Calculated properties

CdMg3Se2STe in Cm by LAK → calculated direct band gap 2.423 eV
orthorhombic Mg<sub>3</sub>ZnO<sub>4</sub> (magnesium zinc oxide) in Imm2, #44, at a pressure of 8 GPa by r2SCAN meta-GGA → calculated direct band gap 3.614 eV
rhombohedral HgAsP in R3m, #160 by HSE06 hybrid DFT → calculated direct band gap 1.509 eV
orthorhombic CsCuS (cesium copper sulfide) in Cmcm, #63, +2.4% [010] uniaxial strain by DFT (PBEsol) → calculated direct band gap 1.457 eV
monoclinic Ag<sub>2</sub>HgCl<sub>2</sub>Br<sub>2</sub> in C2, #5, shear strain of +3.38% between the [001] and [010] directions by HSE06 hybrid DFT → calculated direct band gap 2.553 eV
cubic Mg<sub>2</sub>GeS<sub>4</sub> in Fd-3m, #227 by HSE06 hybrid DFT → calculated direct band gap 1.279 eV
CdZn2S2Se in I-4m2 by HSE06 hybrid DFT → calculated direct band gap 2.445 eV
tetragonal B<sub>2</sub>CS in I-42d, #122 by HSE06 hybrid DFT → calculated direct band gap 2.237 eV
tetragonal Cs-Mg-Bi compound CsMg<sub>4</sub>Bi<sub>3</sub> in P4/mmm, #123 by LDA (VWN) → calculated direct band gap 0.620 eV
tetragonal LiK<sub>2</sub>AgO<sub>2</sub> (lithium potassium silver oxide) in I4/mmm, #139 by HSE12s → calculated direct band gap 3.384 eV
hexagonal CdWN<sub>2</sub> (cadmium tungsten nitride) in P6<sub>3</sub>/mmc, #194, lattice fixed to that of ZnWN<sub>2</sub> by DFT (PBEsol) → calculated direct band gap 1.414 eV
SrHfO3 in Cmcm, +3% biaxial strain in the (001) plane, other dimensions held by DFT (PBEsol) → calculated direct band gap 3.131 eV; vs measured: SrHfO3 (Pnma): band gap 6.1 eV (film, spectroscopic ellipsometry)
trigonal InAl<sub>3</sub>P<sub>4</sub> (indium aluminum phosphide) in P3m1, #156 by HSE06 hybrid DFT → calculated direct band gap 2.476 eV
Ba2BiTaO6 in R-3 by DSH → calculated direct band gap 4.359 eV; vs measured: Ba2BiTaO6 (R-3): band gap 3.2 eV (film, 40 nm, optical absorption)
tetragonal YLuV<sub>2</sub>O<sub>8</sub> (yttrium lutetium vanadium oxide) in I-4, #82 by AM05 → calculated direct band gap 2.555 eV
monoclinic Rb<sub>2</sub>SnMg<sub>2</sub>Te<sub>4</sub> (rubidium tin magnesium telluride) in C2/m, #12 by HSEsol → calculated direct band gap 1.848 eV, directional harmonic mean hole mass ⟨1/m<sub>h</sub>*⟩⁻¹ 0.600 m_0
orthorhombic Fe-Ru-Ga compound FeRu<sub>3</sub>Ga<sub>12</sub> in Amm2, #38 by HISS → calculated direct band gap 1.470 eV
rhombohedral GeC in R-3m, #166, -1.5% isotropic strain within the (10-10) plane by WC → calculated direct band gap 1.544 eV
tetragonal Zn<sub>4</sub>O<sub>3</sub>S in I-42m, #121, at a pressure of 8 GPa by optB88-vdW → calculated direct band gap 0.912 eV
tetragonal SrCaSe<sub>6</sub> (strontium calcium selenide) in P-4, #81, lattice fixed to that of SrCaS<sub>6</sub> by TASK → calculated direct band gap 1.729 eV
orthorhombic CdZnTe<sub>2</sub> (cadmium zinc telluride) in Pmm2, #25, +2% isotropic strain within the (001) plane by DFT-LDA → calculated direct band gap 0.868 eV
rhombohedral FrScSe<sub>2</sub> (francium scandium selenide) in R-3m, #166 by HISS → calculated direct band gap 2.919 eV, directional harmonic mean hole mass ⟨1/m<sub>h</sub>*⟩⁻¹ 0.439 m_0, G<sub>Hill</sub> 26.78 GPa, E<sub>VRH</sub> 66.74 GPa, C11 78.80 GPa, C12 23.63 GPa
RbK2H2F in I4/mmm, #139 by TM → calculated direct band gap 3.780 eV
orthorhombic GaTaO<sub>4</sub> (gallium tantalum oxide) in Cmmm, #65 by HSE06 hybrid DFT → calculated direct band gap 3.592 eV